Computed values

Calculations on Rb₂GeBr₄ [Pnma] with HSE06 yield a computed band gap of 4.27 eV.
Calculations on β-InSe with vdW-DF3-opt2 yield a computed band gap of 0.20 eV. Measurements on it find a band gap of 1.27 eV (300 K, optical absorption).
Calculations on ZrBaO₃ [I4/mcm] with r²SCAN yield a computed band gap of 3.74 eV. Experimentally, ZrBaO3 (perovskite, Pm-3m) has a band gap of 5.0 eV (powder, optical spectroscopy).
With HSE06, we obtain for 2H delafossite CuYO₂ a computed band gap of 3.95 eV. As measured, CuYO2 (phase not stated) has an optical gap of 3.5 eV.
With r²SCAN, we obtain for Al₂Au₆Cu [Fmmm] a computed band gap of 0.00 eV.
Calculations on VRh4Zn5 [Cmmm] with r²SCAN yield a computed band gap of 0.00 eV.
Calculations on In5SnSb3Te [P1] with HSE06+D3 yield a computed band gap of 0.53 eV.
With DD-r2SCANH with spin-orbit coupling, we obtain for K2NiF4-type TiSr₂O₄ a computed band gap of 4.33 eV. As measured, it has a band gap of 3.46 eV (K2MgF4-type layered perovskite, powder, diffuse reflectance spectroscopy).
With r2SCAN+rVV10, we obtain for GaGe2Te [P-3m1] a computed band gap of 0.47 eV.
With HSE06, we obtain for Re₂Ta₂CrO₁₅ [P1̄] a computed band gap of 2.40 eV.
Calculations on SbI [C2/m] with HSE06 yield a computed band gap of 1.49 eV.
With r2SCAN+rVV10, we obtain for Ir₃Sr₂O₈ [P4₁32] a computed band gap of 0.00 eV.
With r²SCAN, we obtain for Co₅Fe₃ [Cmmm] a computed band gap of 0.00 eV.
With HSE06, we obtain for K2TiO2(O2) [Pbcn] a computed band gap of 4.99 eV.
Calculations on Ti₅LiSb₃ [P6₃/mcm] with r²SCAN yield a computed band gap of 0.00 eV.
Calculations on GaK₃Sb₂ [Ibam] with HSE06 yield a computed band gap of 1.26 eV.
Calculations on TlGaO2(OH)2 [P21/m] with HSE06+D3 yield a computed band gap of 2.68 eV.
Calculations on Ag2MgSiSe3S [Cm] with an optimally tuned hybrid with spin-orbit coupling yield a computed band gap of 2.51 eV.
With r2SCANh, we obtain for Sr₇Ag₇CuHgAs₈O₃₂ [P1] a computed band gap of 1.79 eV.
With DD-r2SCANH, we obtain for MgAl3C2N [P63/mmc] a computed band gap of 3.45 eV.
Calculations on Ba₃SiO [R3̄c] with HSE06 yield a computed band gap of 0.40 eV. Experimentally, Ba3SiO (orthorhombic inverse perovskite, Pnma) has a band gap of 0.62 eV (ceramic, 300 K, diffuse reflectance).
With G0W0 with spin-orbit coupling, we obtain for TiBi₂TeO₈ [P1̄] a computed band gap of 3.48 eV.
Calculations on luzonite-type In₀.₇₅Ga₀.₂₅As [P4̄3m] with HSE06+D3 yield a computed band gap of 0.76 eV. Measurements on In0.75Ga0.25As (alloy, F-43m) find a band gap of 0.57 eV (13 K, photoluminescence).
Calculations on GaTi₆C₅Sb [P3m1] with PBEsol yield a computed band gap of 0.00 eV.